Computed values

[r²SCAN+rVV10] CaLaPd2As2 [P-3m1]: formation energy = -1.24 eV/atom
[PBEsol] YScGe2O7 [C2] (remark: without LO-TO splitting): highest zone-center phonon frequency = 879 cm-1
[r²SCAN+D3(BJ)] BiPS2I2 [Pm], on the lattice of BiPSe2I2: lowest optical phonon at the zone centre (negative if imaginary) = -257.3 cm⁻¹
[PET-OMAD-S (machine-learned potential)] Al2AsSb [P3m1]: bulk modulus = 57 GPa
[r²SCAN+D4] BaSiSe3 [C2/m]: volume = 28.6 Å³/atom
[HISS] LiMg3Ge8 [R-3m]: volume = 20.3 Å³/atom
[PBEsol] RbCuC2 [P42/mmc]: formation energy = 0.37 eV/atom
[WC] Ti2WSi6 [C222]: formation energy = -0.58 eV/atom
[r²SCAN] In5Ga [C2/m]: lowest optical phonon at the zone centre (negative if imaginary) = 10.63 cm⁻¹
[HSE12s] Z-phase TaCrN [P4/nmm] (remark: without LO-TO splitting): highest zone-center phonon frequency = 624 cm-1
[r²SCAN] Mg2Cd2HgSe5 [Imm2]: lowest optical phonon at the zone centre (negative if imaginary) = 25.14 cm⁻¹, mean electronic relative permittivity = 5.953, long-wavelength refractive index (mean over directions) = 2.440
[PBEsol] CaZn2SO6 [R-3]: elastic Debye temperature = 545.9 K
[r²SCAN] Ti3InN [Pm-3m], -1% biaxial strain in the (001) plane (remark: without LO-TO splitting): highest zone-center phonon frequency = 592 cm-1
[MS0] Zr2InN [R-3m]: formation energy = -1.14 eV/atom
[rSCAN] Ag3In [P-6m2]: volume = 18.8 Å³/atom; vs measured: Ag3In (Pm-3m): volume 17.79 Å³/atom (diffraction)
[r²SCAN] CuCdVO4 [Cmcm]: volume = 12.5 Å³/atom; vs measured: volume 12.72 Å³/atom (diffraction)